Computed values

SnS2 [Fd-3m], -1.2% uniaxial strain along [001] by CHGNet 0.3.0 (machine-learned potential) → average volume per atom 24.8 Å^3/atom
InNiIrSc [No. 216] by optPBE-vdW (remark: without LO-TO splitting) → highest phonon wavenumber at q = 0 (without LO–TO splitting) 232 1/cm
copper germanium telluride (Cu$_{2}$GeTe$_{3}$) [No. 44], -2% biaxial strain in the (010) plane by PET-MAD-S 1.6 (machine-learned potential) → energy relative to the unstrained structure 6.609 meV atom⁻¹, half-trace of the in-plane stress tensor (compression negative) -1.994 GPa
PtMo$_{2}$W [No. 40], on the lattice of TiMo2Pt by OFR2 → DOS within ~0.2 eV of E$_{F}$ 0.937 states/eV per atom
Ga$_{4}$SbAsBi$_{2}$ [No. 82] by N12 → ΔE$_{f}$ -0.07 eV atom⁻¹
GeSb$_{3}$ [No. 166] by r²SCAN → average volume per atom 28.9 Å^3/atom
Zn$_{3}$Cd$_{2}$S$_{3}$Se$_{2}$ [No. 44], +3% biaxial strain in the (010) plane, other dimensions held by r²SCAN → half-trace of the in-plane stress tensor (compression negative) 4.028 GPa
indium orthoniobate (InNbO$_{4}$) [No. 65] by r²SCAN → computed bandgap energy 2.53 eV
cadmium mercury manganese sulfide Cd$_{2}$HgMnS$_{4}$ [R3m] by PET-OMat-S (machine-learned potential) (remark: not the ground state) → average volume per atom 25.3 Å^3/atom
Sn4SSeTe2 [R-3m, #166], at 1.5 gigapascals by PET-OMat-S (machine-learned potential) → lowest zone-center optical phonon frequency (negative if imaginary) 12.46 1/cm
NaInSe2 [R-3m] by GGA-PBEsol → lattice constant a 3.972 angstrom, lattice parameter c 20.90 angstrom, crystallographic density D$_{x}$ 5.158 g cm⁻³, avg. NN distance r$_{NN}$ 2.823 angstrom; vs observed: a = 3.972, c = 20.89 Å (powder, X-ray diffraction)
scheelite-type calcium molybdenum oxide by DD-RSH-CAM → computed bandgap energy 6.47 eV; vs observed: band gap = 4.76 eV (single crystal, optical absorption edge)
Zn$_{2}$AgZr [No. 225] by RPA@r²SCAN → ΔE$_{f}$ -0.17 eV atom⁻¹
Hg$_{2}$Cd$_{2}$BeSe$_{5}$ [No. 119] by PET-OMat-S (machine-learned potential) → incompressibility 47 GPa
MgZnHfTiN4 [P2/m], -1.2% biaxial strain in the (001) plane by B1WC → computed lowest direct bandgap 1.877 eV
W$_{3}$Ta$_{2}$Ti [No. 10] by AM05 → DOS within ~0.2 eV of E$_{F}$ 0.989 states/eV per atom